DFT-HSE06 gives W2Nb5 [R-3m] a mean density of states in a window of roughly ±0.2 eV centred on E_F of 0.891 states/eV per atom.
In the lab, C2HgN2S2 (C2/m) at ambient pressure shows a volume of 20.12 Å³/atom (diffraction). optPBE-vdW predicts that C2HgN2S2 [C2/m] (at 0.5 GPa) has a volume of 20.0 Å³/atom.
DFT-r2SCAN gives BaSrMg4 [F-43m] a total EPC strength λ of 0.452 and a mean free path of electrons at 300 K of 4.881 nm.
DFT-PBEsol gives ScRhGa [P-6m2] a directionally averaged resistivity–mean free path product of 10.76 10⁻¹⁶ Ω m², a basal-plane resistivity scaling figure of merit (ρ_0λ) of 8.609 10⁻¹⁶ Ω m², a ρ_0λ along c of 21.48 10⁻¹⁶ Ω m², a Hill-averaged Poisson ratio of 0.379, a polycrystalline longitudinal elastic wave velocity v_l of 4.932 km s⁻¹ and a polycrystalline transverse sound velocity of 2.175 km s⁻¹.
PET-OMat-S (machine-learned potential) predicts that KPbIrH6 [P3m1] (remark: doubtful: it relaxed to a cell whose proportions differ from the given one's by over 8%) has a volume of 15.1 Å³/atom.
vdW-DF3-opt1 gives Y10PN [P2/m] (remark: doubtful: it includes the strain energy of another functional's geometry) a formation enthalpy of -0.53 eV/atom.
r2SCAN+rVV10 predicts that WSSe [C2/m] has a mean density of states in a window of roughly ±0.2 eV centred on E_F of 0.329 states/eV per atom.
In experiments on CuAu (Fm-3m), the resistivity is 14 μΩ cm (atomically disordered). DFT-r2SCAN predicts that CuAu [P-3m1] has an e-ph resistivity at 300 K (I ∥ ab) of 4.057 micro-ohm cm, an e-ph resistivity at 300 K (I ∥ c) of 7.079 micro-ohm cm, a total EPC strength λ of 0.305 and a mean free path of electrons at 300 K of 18.54 nm.
DFT-r2SCAN gives Ca3InO [Pm-3m] a volume of 23.0 Å³/atom.
HISS predicts that Cs2TiF4Cl2 [C2/m] (under 3 GPa pressure) has a computed lowest direct band-gap energy E_dir of 5.549 eV.
DFT-PBEsol gives InGaO2 [C2/c] an average distance from the O site to its 2 nearest neighbors of 1.886 Å.
rev-vdW-DF2 predicts that MgZnHgO3 [P2/m] (+1% uniaxial strain along [001]) has a computed bandgap of 0.95 eV.
DFT-PBEsol predicts that HfZr3CN3 [Pmm2] has a G_VRH of 172.6 GPa, an E_VRH of 425.1 GPa, a Hill-averaged Poisson ratio of 0.232, a polycrystalline longitudinal elastic wave velocity v_l of 7.490 km s⁻¹, a polycrystalline transverse sound velocity of 4.426 km s⁻¹ and a Debye temperature from elastic wave velocities of 638.9 K.
DFT (LDA) predicts that Mo2C [R-3m] has a mean density of states in a window of roughly ±0.2 eV centred on E_F of 0.540 states/eV per atom and an average Fermi velocity of 5.540 10⁵ m/s.
Measurements on ZnO (wurtzite, P63mc) find an electronic permittivity of 3.7 (298 K). Measurements on ZnO (zincite, P63mc) find a refractive index of 2.013 (at 589 nm). DFT-PBEsol gives ZnO [P6_3mc] (remark: doubtful) an average electronic part of the relative permittivity of 5.541 and an isotropically averaged refractive index n(λ → ∞) of 2.354.
DFT-r2SCAN gives HfNiP [P6_3/mmc] an e-ph resistivity at 300 K (I ∥ ab) of 31.14 micro-ohm cm, an e-ph resistivity at 300 K (I ∥ c) of 28.15 micro-ohm cm, a total EPC strength λ of 0.489 and a mean free path of electrons at 300 K of 5.002 nm.